Formula & Space group & Case & expt. & Method & Remark & Highest zone-center phonon frequency [cm-1] \\
\hline
F$_6$LiPdRb & No. 149 & - & - & SevenNet-0 (machine-learned potential) & without LO-TO splitting & 584 \\
Al$_2$CoY & No. 63 & uniaxially strained by +1.5% along [100] & - & PET-OMat-S (machine-learned potential) & without LO-TO splitting & 336 \\
CdGa$_2$Se$_2$Te$_2$ & No. 5 & - & - & DFT (PBEsol) & without LO-TO splitting & 234 \\
N & No. 2 & - & N2 (Pa-3): highest zone-centre phonon 2328 cm⁻¹ (Raman) & HSE06+D3 & doubtful: the differences between the cells may be largely numerical noise or rounding; without LO-TO splitting & 2556 \\
AsCaCdH & No. 186 & uniaxial [11$\bar{2}$0] strain of +1.5%, laterally clamped & - & GAM & without LO-TO splitting & 1197 \\
Sc4TiNbIn6 & I4/mmm & - & - & PET-OMat-S (machine-learned potential) & without LO-TO splitting & 241 \\
AlAs$_2$Ga$_3$N$_2$ & No. 8 & - & - & DFT (PBEsol) & without LO-TO splitting & 541 \\
CdMg$_3$Te$_4$ & No. 215 & - & - & DFT (r2SCAN) & without LO-TO splitting & 269 \\
GaLa$_4$Mg$_3$ & No. 166 & - & - & hybrid DFT (HSE06) & without LO-TO splitting & 204 \\
ilmenite NiO$_3$Ti & - & uniaxial [1$\bar{1}$00] strain of +4.5%, laterally clamped & unstrained NiO3Ti (R-3): highest zone-centre phonon 705 cm⁻¹ (powder, Raman spectroscopy) & hybrid DFT (HSE06) & not the ground state; without LO-TO splitting & 689 \\
CoMn$_3$ & No. 194 & - & - & DFT (r2SCAN) & doubtful: a missing or small moment may come from starting with too little spin, or none; without LO-TO splitting & 313 \\
GaGeNa & No. 194 & - & - & SevenNet-0+D3(BJ) (machine-learned potential) & doubtful: it relaxed to a cell whose proportions differ from the given one's by over 8%; without LO-TO splitting & 203 \\
Ag$_3$La$_2$Pt$_4$Zn & No. 21 & - & - & DFT (PBEsol) & without LO-TO splitting & 191 \\
Hf$_2$MoPd & No. 225 & - & - & DFT (r2SCAN) & without LO-TO splitting & 195 \\
CdSb$_2$Sr$_2$ & No. 36 & - & - & PET-MAD-S 1.6 (machine-learned potential) & without LO-TO splitting & 160 \\
chalcopyrite N$_2$SiZn & - & ε$_{biax}$ = +2.4% in the (001) plane & - & DFT (PBEsol) & without LO-TO splitting & 861 \\
InN & F-43m & -3% biaxial strain in the (110) plane & InN (F-43m): highest zone-centre phonon 457 cm⁻¹ (film, Raman scattering) & GFN1-xTB (tight binding) & without LO-TO splitting & 443 \\
GeIn$_4$STe$_6$ & No. 164 & in the GeAs$_4$STe$_6$ lattice & - & r²SCAN+rVV10 & without LO-TO splitting & 215 \\
AuCuHgS$_4$Sn & No. 82 & - & - & DFT (r2SCAN) & without LO-TO splitting & 326 \\
CoPt$_2$ & No. 71 & in the RhPt$_2$ lattice & - & PET-OMat-S (machine-learned potential) & without LO-TO splitting & 150 \\
RbCaSbBr6 & P312 & - & - & DFT (r2SCAN) & without LO-TO splitting & 212 \\
AlAs$_2$In$_3$Sb$_2$ & No. 35 & uniaxial [010] strain of +1%, laterally clamped & - & BEEF-vdW & doubtful: differences from other cells or methods may come from unequal k-meshes, smearings or other settings; without LO-TO splitting & 286 \\
AlRh$_3$Y$_2$ & No. 166 & - & - & PET-OMat-S (machine-learned potential) & without LO-TO splitting & 359 \\
CuHgNaSe$_4$Sn & No. 82 & ε$_{biax}$ = +2.4% in the (110) plane & - & DFT (PBEsol) & without LO-TO splitting & 211 \\